Formula; Symmetry; Case; measured; Theory; Result
HfZr3S8; P1; -; -; PBEsol; "unit cell dimension a 6.005 Å; length of lattice vector b 6.082 Å; lattice parameter c 6.362 Å"
(110)-oriented β-strontium disilicide surface; I41/amd, no. 141; film 4.7 angstroms in thickness; -; r2SCAN; E_vac − EF 2.90 eV
alpha-SnS; Pnma; (110) surface, 9.5 Å film; SnS (Pnma): electron affinity = 3.65 eV (single crystal, 300 K, XPS and IPES); MS2; CBM depth below vacuum 4.39 eV
Al2SnSiO7; Cm, no. 8; -; -; MACE-MPA-0 (machine-learned potential); cell volume per atom 11.5 Å³ per atom
nickel gallium arsenide (Ni2GaAs); Pmn21, no. 31; (100) surface, film 3.5 angstroms in thickness; -; PBEsol; average DOS within approximately ±0.2 eV of the Fermi level 0.868 states/eV per atom
(11-20)-oriented ordered In0.4Al0.6As0.8Sb0.2 surface; R3m, no. 160; film 6.4 angstroms in thickness; -; PBE; CBM depth below vacuum 4.68 eV
Mg2HfSiO6; R3, no. 146; neutral magnesium on the silicon site (MgSi), pure-element reservoirs, 40-atom supercell; -; SevenNet-0 (machine-learned potential); ΔEf 4.04 eV
orthorhombic GeS; Pnma; -; volume = 20.54 Å³/atom (diffraction); rev-vdW-DF2; cell volume per atom 20.9 Å³ per atom
GaAl2PSb2; P3m1, no. 156; -; -; PET-OMat-S+D3(BJ) (machine-learned potential); enthalpy of formation -0.16 eV atom⁻¹
indium gallium sulfide (InGaS3); Cm, no. 8; substitutional cadmium on the indium site (CdIn) (6-fold site), doped with 25% cadmium; -; PBE; "M_tot per cell 0.999 μ_B; max. atomic spin moment ms 0.339 μ_B"
HfSiTe (hafnium silicon telluride); P4/nmm, no. 129; neutral tellurium on the silicon site (TeSi), pure-element reservoirs, 24-atom supercell; -; r2SCAN+D3(BJ); ΔEf 0.85 eV
rock-salt SnSe; Fm-3m; -; -; MACE-MPA-0 (machine-learned potential); Γ-point frequency of the computational cell's topmost phonon branch 70.73 cm^-1
(11-20)-oriented ordered Sn0.5Ge0.5 surface; R-3m, no. 166; hydrogen-terminated film, 8.8 Å thick; -; PBE; "slab thickness between the outermost non-H nuclei 6.877 Å; shortest distance between non-H atoms 2.511 Å"
silver gold sulfide (Ag3AuS2); R32, no. 155; (0001) surface, film 5.5 angstroms in thickness; -; MACE-MPA-0 (machine-learned potential); specific surface energy 0.59 J m-2
gallium vanadium sulfide (GaVS4); Cmcm, no. 63; (110) surface, film 5.6 angstroms in thickness; -; PBE; ionization potential (IP) 4.63 eV
cattierite (cobalt disulfide); -; (001) surface, film 8.1 angstroms in thickness; -; PBE; "average DOS within approximately ±0.2 eV of the Fermi level 0.466 states/eV per atom; electron spin polarization in an energy window around EF -13.12 %; max. atomic spin moment ms 0.382 μ_B"